We ran r2SCAN+rVV10 shifted to the HSE06 gap on C5H13Cl3N2Zn (space group #4) and found that its long-wavelength limit of the optical refractive index n∞ is 1.63, its clamped-ion dielectric permittivity ε(∞) is 2.64, its n(589 nm) is 1.64, its zero-frequency electronic birefringence Δn(0) is 0.033, its birefringence value (Δn) at λ = 589 nm is 0.036 and its Vd is 56.
When RbAgCaCl4 (space group #11) is calculated with r2SCAN+rVV10 shifted to the HSE06 gap, the long-wavelength limit of the optical refractive index n∞ is 1.71, the clamped-ion dielectric permittivity ε(∞) is 2.93, the n(589 nm) is 1.74, the zero-frequency electronic birefringence Δn(0) is 0.046, the birefringence value (Δn) at λ = 589 nm is 0.049 and the Vd is 42.
When Bi2Ge2S5 (space group P-3m1) is calculated with r2SCAN+rVV10 shifted to the HSE06 gap, the long-wavelength limit of the optical refractive index n∞ is 4.18, the clamped-ion dielectric permittivity ε(∞) is 17.4, the n(589 nm) is 5.68, the zero-frequency electronic birefringence Δn(0) is 0.216, the birefringence value (Δn) at λ = 589 nm is 0.971 and the absorption threshold for vertical transitions at α = 1 μm⁻¹ is 1.36 eV.
When NaCd2MoF8 (space group #65) is calculated with r2SCAN+U shifted to the HSE06 gap, the long-wavelength limit of the optical refractive index n∞ is 1.54, the clamped-ion dielectric permittivity ε(∞) is 2.37, the n(589 nm) is 1.55, the zero-frequency electronic birefringence Δn(0) is 0.037, the birefringence value (Δn) at λ = 589 nm is 0.038 and the Vd is 51.
When MgZnSe2 (space group #115) is calculated with r2SCAN+rVV10 shifted to the HSE06 gap, the long-wavelength limit of the optical refractive index n∞ is 2.27, the clamped-ion dielectric permittivity ε(∞) is 5.15, the n(589 nm) is 2.39, the zero-frequency electronic birefringence Δn(0) is 0.012, the birefringence value (Δn) at λ = 589 nm is 0.016 and the Vd is 14.
We ran r2SCAN shifted to the HSE06 gap on alpha-quartz-type BPO4 and found that its long-wavelength limit of the optical refractive index n∞ is 1.62, its clamped-ion dielectric permittivity ε(∞) is 2.62, its n(589 nm) is 1.63, its zero-frequency electronic birefringence Δn(0) is 0.009, its birefringence value (Δn) at λ = 589 nm is 0.009 and its Vd is 100. Measurements on BPO4 (P3121) find a refractive index of 1.642 (quartz type, at 589 nm, mean index). Measurements on BPO4 (I-4) find a size of the birefringence of 0.0056 (at 589 nm). Measurements on BPO4 (tetragonal I-4) find an electronic permittivity of 2.7 (single crystal, in the basal plane, 300 K, FTIR reflectivity).
When Cd3(TeO3)2Cl2 (space group #12) is calculated with r2SCAN+rVV10 shifted to the HSE06 gap, the long-wavelength limit of the optical refractive index n∞ is 1.95, the clamped-ion dielectric permittivity ε(∞) is 3.80, the n(589 nm) is 2.00, the zero-frequency electronic birefringence Δn(0) is 0.107, the birefringence value (Δn) at λ = 589 nm is 0.118 and the Vd is 25.
We ran r2SCAN shifted to the HSE06 gap on Fr2TcF7 (space group #15) and found that its long-wavelength limit of the optical refractive index n∞ is 1.62, its clamped-ion dielectric permittivity ε(∞) is 2.62, its n(589 nm) is 1.64, its zero-frequency electronic birefringence Δn(0) is 0.044, its birefringence value (Δn) at λ = 589 nm is 0.048 and its Vd is 51.
We ran r2SCAN+U shifted to the HSE06 gap on CrVO4 (space group #4) and found that its long-wavelength limit of the optical refractive index n∞ is 2.68, its clamped-ion dielectric permittivity ε(∞) is 7.16, its n(589 nm) is 3.09, its zero-frequency electronic birefringence Δn(0) is 0.284, its birefringence value (Δn) at λ = 589 nm is 0.504 and its absorption threshold for vertical transitions at α = 1 μm⁻¹ is 2.16 eV.
When La3BS6 (space group #36) is calculated with r2SCAN shifted to the HSE06 gap, the long-wavelength limit of the optical refractive index n∞ is 2.41, the clamped-ion dielectric permittivity ε(∞) is 5.80, the n(589 nm) is 2.55, the zero-frequency electronic birefringence Δn(0) is 0.066, the birefringence value (Δn) at λ = 589 nm is 0.089 and the Vd is 13.
When Tl2YBiS4 (space group #10) is calculated with r2SCAN+rVV10 shifted to the HSE06 gap, the long-wavelength limit of the optical refractive index n∞ is 3.04, the clamped-ion dielectric permittivity ε(∞) is 9.23, the n(589 nm) is 3.59, the zero-frequency electronic birefringence Δn(0) is 0.083, the birefringence value (Δn) at λ = 589 nm is 0.222 and the absorption threshold for vertical transitions at α = 1 μm⁻¹ is 1.91 eV.
When C5H3Cl2HgI2N (space group #15) is calculated with r2SCAN+rVV10 shifted to the HSE06 gap, the long-wavelength limit of the optical refractive index n∞ is 1.97, the clamped-ion dielectric permittivity ε(∞) is 3.90, the n(589 nm) is 2.05, the zero-frequency electronic birefringence Δn(0) is 0.193, the birefringence value (Δn) at λ = 589 nm is 0.233 and the Vd is 17.
We ran r2SCAN shifted to the HSE06 gap on 6H-perovskite Ba4Sb2O9 (space group #194) and found that its long-wavelength limit of the optical refractive index n∞ is 1.85, its clamped-ion dielectric permittivity ε(∞) is 3.43, its n(589 nm) is 1.88, its zero-frequency electronic birefringence Δn(0) is 0.007, its birefringence value (Δn) at λ = 589 nm is 0.009 and its Vd is 40.
We ran r2SCAN shifted to the HSE06 gap on alpha-LiGaO2 and found that its long-wavelength limit of the optical refractive index n∞ is 1.82, its clamped-ion dielectric permittivity ε(∞) is 3.30, its n(589 nm) is 1.84, its zero-frequency electronic birefringence Δn(0) is 0.054, its birefringence value (Δn) at λ = 589 nm is 0.057 and its Vd is 58. When LiGaO2 (Pna21) is measured, the refractive index is 1.7589 (single crystal, at 620 nm, middle principal value) and the electronic permittivity is 2.99 (along a, spectroscopic ellipsometry).
When Hg3CdCl8 (space group #166) is calculated with r2SCAN+rVV10 shifted to the HSE06 gap, the long-wavelength limit of the optical refractive index n∞ is 1.98, the clamped-ion dielectric permittivity ε(∞) is 3.93, the n(589 nm) is 2.04, the zero-frequency electronic birefringence Δn(0) is 0.055, the birefringence value (Δn) at λ = 589 nm is 0.057 and the Vd is 24.
When C11H9BrN2O2 (space group #2) is calculated with r2SCAN+rVV10 shifted to the HSE06 gap, the long-wavelength limit of the optical refractive index n∞ is 1.83, the clamped-ion dielectric permittivity ε(∞) is 3.34, the n(589 nm) is 1.89, the zero-frequency electronic birefringence Δn(0) is 0.544, the birefringence value (Δn) at λ = 589 nm is 0.634 and the Vd is 17.